Computed values

| Formula | Symmetry | System | Functional | Remark | Result | observed |
|---|---|---|---|---|---|---|
| SrMg₂N₂ | P3̄m1 | -1% isotropic strain within the (0001) plane | PBEsol | without LO-TO splitting | maximum zone-center phonon frequency (no LO-TO splitting) 490 cm⁻¹ | - |
| Y2FeZnC | P4/mmm | +3.6% uniaxial strain along [110], other dimensions held | HSE12s | - | theoretical band gap Eg 0.0 eV | - |
| PdTe | Cmcm | - | HISS+SOC | - | theoretical band gap Eg 0.0 eV | PdTe (P63/mmc): band gap = 0 eV (a metal, no gap) |
| RuO₂ | P4₂/mnm | +1.5% isotropic strain within the (110) plane | HSE06 | without LO-TO splitting | maximum zone-center phonon frequency (no LO-TO splitting) 708 cm⁻¹ | unstrained RuO2 (rutile, P42/mnm): highest zone-centre phonon = 716 cm⁻¹ (single crystal, B2g, highest of Raman-active modes only, Raman scattering) |
| LuIr3B2 | P6/mmm | - | r2SCAN | - | E_f -0.7 eV/atom | - |
| Cs₂CaCdSb₂ | P4̄m2 | - | N12 | - | E_f -0.5 eV/atom | - |
| Sr₉PN₅ | Cm | - | PET-OMat-S (machine-learned potential) | - | E_f -0.6 eV/atom | - |
| HfAgCuIn | F4̄3m | - | PBEsol | - | θD from the mean sound velocity 237.7 K | - |
| ordered SnPbS₀.₅Se₁.₅ | R3m | - | MACE-MPA-0 (machine-learned potential) | without LO-TO splitting | maximum zone-center phonon frequency (no LO-TO splitting) 211 cm⁻¹ | - |
| ordered Y₂NBr₁.₅Cl₁.₅ | Cm | - | r2SCAN+D3(BJ)-ATM | - | average electron effective mass 1.30 m₀ | - |
| AuF2 | Cmce | -2% uniaxial strain along [001] | HSE06+D3(BJ) | - | min. optical phonon freq. at Γ (imag. as negative) -422.8 cm⁻¹ | - |
| elpasolite Cs₂LiYCl₆ | Fm3̄m | - | rSCAN | doubtful: it includes the strain energy of another functional's geometry | E_f -2.4 eV/atom | - |
| Li2AgAsS4 | I-42m | - | r2SCAN | - | E_f -0.7 eV/atom | - |
| PbF₂ | Fm3̄m | - | PET-OMAD-S (machine-learned potential) | - | longitudinal sound speed in the polycrystalline material 3.425 km s⁻¹; polycrystalline shear wave velocity 1.551 km s⁻¹; θD from the mean sound velocity 202.1 K | longitudinal speed of sound = 3.407 km/s (fluorite, single crystal, 298 K, Hill average of single-crystal constants, resonance), transverse speed of sound = 1.717 km/s (fluorite, 300 K, Hill average of single-crystal elastic constants, ultrasonic pulse), Debye temperature = 225 K (cubic, single crystal) |
| ordered ScNbSn₀.₅Ge₀.₅ | Imma | - | HSE06 | - | theoretical band gap Eg 0.0 eV | - |
| ordered BeSe₀.₂₅Te₀.₇₅ | P4̄m2 | under 6 GPa | r2SCAN | without LO-TO splitting | maximum zone-center phonon frequency (no LO-TO splitting) 598 cm⁻¹ | - |
| Y₂SSe₂ | Immm | - | HSE06 | - | theoretical band gap Eg 1.9 eV | - |
| CaCuMgSi₂ | I4̄m2 | - | TPSS | - | E_f -0.3 eV/atom | - |
| Ca4SSe3 | Cmmm | -3.6% biaxial strain in the (001) plane, other dimensions held | PBEsol | - | min. optical phonon freq. at Γ (imag. as negative) 83.56 cm⁻¹; direction-averaged optical dielectric constant 5.943; long-wavelength index of refraction (isotropic average) 2.438 | - |
| Ba₃Hf₂SnO₉ | P3̄m1 | - | PBEsol | doubtful | reciprocal of the direction-averaged inverse hole effective mass 1.177 m₀ | - |
| Co3PdNi8 | C2/m | - | r2SCAN | - | theoretical band gap Eg 0.0 eV | - |
| RbKAgP | P2₁/m | - | N12 | - | bulk modulus K 21 GPa | - |
| Sn₂Hg₃Se₂Te₃ | R3m | - | optB88-vdW | doubtful: it includes the strain energy of another functional's geometry | E_f -0.1 eV/atom | - |
| NbPt₂S₂Se₄ | P3m1 | - | vdW-DF2 | - | theoretical band gap Eg 0.0 eV | - |